{"compound": "Cd2HgSnS4", "space_group": "Pmm2, orthorhombic", "system": "in the Cd2HgZnS4 lattice", "method": "PET-OMat-S (machine-learned potential)", "remark": "without LO-TO splitting", "top zone-centre optical mode [cm⁻¹]": 316}
{"compound": "CsNaPdH2", "space_group": "R3m, rhombohedral", "method": "HSE", "calculated min. direct gap [eV]": 2.528}
{"compound": "SnSi3", "space_group": "P-6m2", "method": "r²SCAN", "min. optical phonon freq. at Γ (imag. as negative) [cm⁻¹]": 52.59, "orientation-averaged phonon thermal conductivity at 300 K [W/m·K]": 45.40, "κL perpendicular to c at 300 K [W/m·K]": 55.28, "phonon thermal conductivity along the c-axis at 300 K [W/m·K]": 25.62, "mean κ_lat of the monoisotopic crystal at T = 300 K [W/m·K]": 50.76}
{"compound": "Ag2HgSiS2Se2", "space_group": "Fmm2, orthorhombic", "method": "r²SCAN", "effective mass of electrons [m_0]": 0.13}
{"compound": "NiPt5Fe2", "space_group": "I4/mmm, tetragonal", "system": "-3.6% (001) biaxial strain", "method": "MACE-MPA-0 (machine-learned potential)", "min. optical phonon freq. at Γ (imag. as negative) [cm⁻¹]": 58.29}
{"compound": "chalcopyrite CuBS2", "system": "+3% (110) biaxial strain, out-of-plane dimension fixed", "method": "HSE", "calculated min. direct gap [eV]": 2.967, "observed": "unstrained CuBS2 (I-42d): band gap 3.61 eV (powder, UV-Vis diffuse reflectance)"}
{"compound": "ordered Cd0.2Zn0.8Te", "space_group": "R3m, rhombohedral", "method": "r2SCAN+D4", "remark": "doubtful: it includes the strain energy of another functional's geometry", "heat of formation [eV per atom]": -0.5}
{"compound": "CdHgZnSe3", "space_group": "Cm", "method": "Stillinger-Weber (force field)", "atomic volume [Å^3/atom]": 26}
{"compound": "Li3AlP2", "space_group": "Ibam, orthorhombic", "method": "PET-OMAD-S (machine-learned potential)", "atomic volume [Å^3/atom]": 16}
{"compound": "NaHSe", "space_group": "R3m", "method": "GGA-PBEsol", "lattice parameter a [Å]": 4.607, "lattice constant c [Å]": 9.137, "crystal density [g cm⁻³]": 3.054, "mean nearest-neighbour (NN) spacing [Å]": 1.881}
{"compound": "CuAu-ordered Ga0.5Al0.5N", "system": "5 GPa", "method": "HSE06+BSE", "refractive index at λ = 589 nm from the Bethe–Salpeter equation": 2.373}
{"compound": "LaZnSi", "space_group": "P63/mmc, hexagonal", "method": "GGA-PBEsol", "heat of formation [eV per atom]": -0.7}
{"compound": "TaCoAl", "space_group": "Imma, orthorhombic", "method": "MACE-MPA-0 (machine-learned potential)", "remark": "without LO-TO splitting", "top zone-centre optical mode [cm⁻¹]": 438}
{"compound": "V3Al", "space_group": "Pm-3n", "system": "-0.75% uniaxial strain along [110]", "method": "GGA-PBEsol", "net magnetic moment μ [μ_B/atom]": 0.0}
{"compound": "La2NiN2", "space_group": "I4/mmm, tetragonal", "method": "LDA", "D(E) averaged from about 0.2 eV below to about 0.2 eV above EF [states/eV per atom]": 0.269}
{"compound": "RbLaF4", "space_group": "P4/mmm, tetragonal", "method": "GGA-PBEsol", "heat of formation [eV per atom]": -3.7}
{"compound": "Mn4GaAl", "space_group": "Cmmm", "system": "-2.4% biaxial strain in the (001) plane", "method": "LDA", "D(E) averaged from about 0.2 eV below to about 0.2 eV above EF [states/eV per atom]": 0.983}
{"compound": "Cu2CdPbS2Se2", "space_group": "C2, monoclinic", "method": "PET-OMAD-S (machine-learned potential)", "heat of formation [eV per atom]": -0.3}
{"compound": "ordered Sn0.2Si0.8", "space_group": "C2/m, monoclinic", "system": "in the GeSi4 lattice", "method": "HSE", "calculated bandgap energy [eV]": 0.5}
{"compound": "Hf2TiSiO8", "space_group": "I-4m2", "method": "r²SCAN", "orientation-averaged phonon thermal conductivity at 300 K [W/m·K]": 5.173, "κL perpendicular to c at 300 K [W/m·K]": 5.111, "phonon thermal conductivity along the c-axis at 300 K [W/m·K]": 5.297, "mean κ_lat of the monoisotopic crystal at T = 300 K [W/m·K]": 5.186}
{"compound": "HfPdAgSn", "space_group": "F-43m, cubic", "method": "LDA", "atomic volume [Å^3/atom]": 18}
{"compound": "CsCl-type CsAu", "method": "r²SCAN", "lattice parameter a [Å]": 4.279, "crystal density [g cm⁻³]": 6.992, "mean nearest-neighbour (NN) spacing [Å]": 3.706, "observed": "a = 4.263 Å (X-ray diffraction), density 7.065 g/cm³ (CsCl type)"}
{"compound": "BaAl2O4", "space_group": "P6322", "system": "-0.75% uniaxial strain along [1-100]", "method": "HSE", "calculated min. direct gap [eV]": 5.780, "strain energy [meV/atom]": 0.306, "axial stress under uniaxial loading (tensile positive) [GPa]": -0.877, "observed": "unstrained BaAl2O4 (P63): band gap 5.8 eV (approximate)"}
{"compound": "Zr4TiIn", "space_group": "P4/mmm, tetragonal", "method": "GGA-PBEsol", "atomic volume [Å^3/atom]": 21}
{"compound": "MnRe3Ga4Si4", "space_group": "I4mm", "method": "r²SCAN", "maximum phonon frequency at Γ (simulation cell) [cm⁻¹]": 450.4, "ΔE_mix vs. P4/nmm ReGaSi and P4/nmm MnGaSi [meV/atom]": 16.10}
{"compound": "Mg2ZnCdTi2O8", "space_group": "Imm2, orthorhombic", "method": "HSE", "heat of formation [eV per atom]": -2.6}
{"compound": "ordered Sn0.25Si0.375Ge0.375", "space_group": "Pm, monoclinic", "system": "+2% strain applied along the [001] axis", "method": "GGA-PBEsol", "strain energy [meV/atom]": 3.482, "axial stress under uniaxial loading (tensile positive) [GPa]": 2.308}
{"compound": "NaRb2TlF6", "space_group": "R-3, rhombohedral", "system": "-0.75% (0001) biaxial strain", "method": "LDA", "atomic volume [Å^3/atom]": 16}
{"compound": "MoO3", "space_group": "P63, hexagonal", "system": "-1.2% (10-10) biaxial strain", "method": "r²SCAN", "strain energy [meV/atom]": 2.115, "mean in-plane stress σ∥ (positive = tensile) [GPa]": -2.354}
{"compound": "TiV2CN2", "space_group": "P3m1, trigonal", "system": "in the TiW2CN2 lattice", "method": "HSE", "net magnetic moment μ [μ_B/atom]": 0.3}
{"compound": "YSc3InN5", "space_group": "Imm2", "method": "GGA-PBEsol", "effective mass of electrons [m_0]": 0.29}
{"compound": "Ge5C", "space_group": "P21, monoclinic", "method": "r²SCAN", "min. optical phonon freq. at Γ (imag. as negative) [cm⁻¹]": 59.84}